## Mg2Ti3O8 (P63mc)
r2SCANh results
atomic volume: 11 Å3/atom

## Mo$_2$MgLa$_4$O$_{12}$ (R$\bar{3}$)
r2SCAN+U results
atomic volume: 13 Å3/atom

## RhNi$_2$Nd$_2$ (Cmce)
r²SCAN results
atomic volume: 19 Å3/atom

## Er$_2$O$_2$CN$_2$ (P$\bar{3}$m1)
optB86b-vdW results
atomic volume: 13 Å3/atom

## HfCl (R$\bar{3}$m)
r2SCAN+D4 results
atomic volume: 22 Å3/atom

## TiZr$_3$Ba$_4$O$_{12}$ (P4/mmm)
r²SCAN results
atomic volume: 14 Å3/atom

## In$_3$PdSr$_2$ (P3m1)
r²SCAN results
atomic volume: 29 Å3/atom

## CrHfB$_4$ (Cmmm)
r²SCAN results
atomic volume: 9 Å3/atom

## InZnPd (Cmcm)
r2SCAN+rVV10 results
atomic volume: 17 Å3/atom

## Ba2InSbTe5 (Pnma)
r2SCAN+rVV10 results
atomic volume: 36 Å3/atom
measured: volume 35.34 Å³/atom (153 K, diffraction)

## Ir$_2$KSb$_2$ (I4/mmm)
r2SCAN+rVV10 results
atomic volume: 25 Å3/atom

## RaS (Fm-3m)
r2SCAN+rVV10 results
atomic volume: 36 Å3/atom

## Cd$_2$RhSr (Cmcm)
r²SCAN results
atomic volume: 24 Å3/atom

## BiOS (Cmce)
r2SCAN+rVV10 results
atomic volume: 18 Å3/atom

## L10 PdFe
OFR2 results
atomic volume: 13 Å3/atom

## Sb$_2$OS$_2$ (P4/nmm)
HSE06+D3 results
atomic volume: 19 Å3/atom
measured: Sb2OS2 (P-1): volume 22.01 Å³/atom (diffraction)